Within Stillinger-Weber (force field), zinc-blende ZnS (at p = 2.5 GPa) is found to have a volume of 19.2 Å³ per atom. In experiments on ZnS (F-43m) at ambient pressure, the volume is 20.51 Å³/atom (diffraction).
Within DFT (LDA), AlB2P2As (I-4m2) is found to have a formation energy of -0.20 eV per atom.
Within DFT-PBEsol, SrAl$_4$ (I4/mmm, #139) (using the SrGa$_4$ cell parameters) is found to have a resistivity times mean free path, ρλ (along c) of 48.06 10⁻¹⁶ Ω m².
B2 TiRu (Pm-3m) (-0.5% biaxial strain in the (001) plane) was studied in DFT-PBEsol (remark: without LO-TO splitting), where its highest zone-center phonon frequency equals 233 cm⁻¹.
Within DFT-r2SCAN, NaNSiO (R3m, #160) (remark: doubtful: the gap is so narrow that the bands may be inverted) is found to have a hole mass (harmonic mean over directions) of 1.066 m_e.
α-scandium (at p = 1.5 GPa) was studied in DFT-PBE, where its computed band gap equals 0.00 eV. Experiment gives Sc (P63/mmc) at ambient pressure a band gap of 0 eV (a metal, no gap).
TaNbC2 (P-6m2) was studied in DFT (LDA), where its formation energy equals -0.24 eV per atom.
Within DFT-PBE, epsilon-dititanium nitride (P4$_2$/mnm, #136) (+2.4% (001) biaxial strain) is found to have a density of states within about 0.2 eV of the Fermi level of 0.505 states/eV per atom, an energy relative to the unstrained cell of 18.17 meV/atom and a mean in-plane stress, positive in tension of 9.544 GPa.
Within RPBE, rock-salt niobium(IV) carbide (uniaxially strained by +2.4% along [110]) is found to have a volume of 11.6 Å³ per atom. Experimentally, unstrained NbC (Fm-3m) has a volume of 11.16 Å³/atom (diffraction).
zinc-blende boron monophosphide was studied in DFT-PBEsol, where its computed smallest direct gap equals 3.374 eV. In the lab, BP (F-43m) shows a smallest direct gap of 4.25 eV (film, photo- and electroreflectance).
ZrTaB$_2$ (P4/mmm, #123) was studied in PW91, where its formation energy equals -0.55 eV per atom.
zinc-blende ZnO (uniaxially strained by -2.4% along [110]) was studied in rigid-ion Morse (force field), where its energy relative to the unstrained cell equals 2.338 meV/atom and its uniaxial stress, positive in tension equals -2.748 GPa.
CuAu-ordered GaAlN$_2$ was studied in SCAN, where its volume equals 10.8 Å³ per atom.
rock-salt tin monoarsenide (uniaxially strained by -1% along [001]) was studied in DFT-PBEsol, where its density of states within about 0.2 eV of the Fermi level equals 0.309 states/eV per atom, its mean Fermi velocity equals 15.16 10⁵ m/s, its Drude plasma energy (mean over directions) equals 8.933 eV, its Drude plasma energy (in the basal plane) equals 8.843 eV, its Drude plasma energy (along c) equals 9.111 eV and its resistivity times mean free path, ρλ (mean over directions) equals 9.240 10⁻¹⁶ Ω m².
AlBPSb (P3m1) was studied in DFT (LDA), where its computed smallest direct gap equals 1.332 eV.
A15 V3Sb (Pm-3n) was studied in DFT-r2SCAN, where its volume equals 14.7 Å³ per atom. Experiment gives V3Sb (Pm-3n) a volume of 15.07 Å³/atom (diffraction).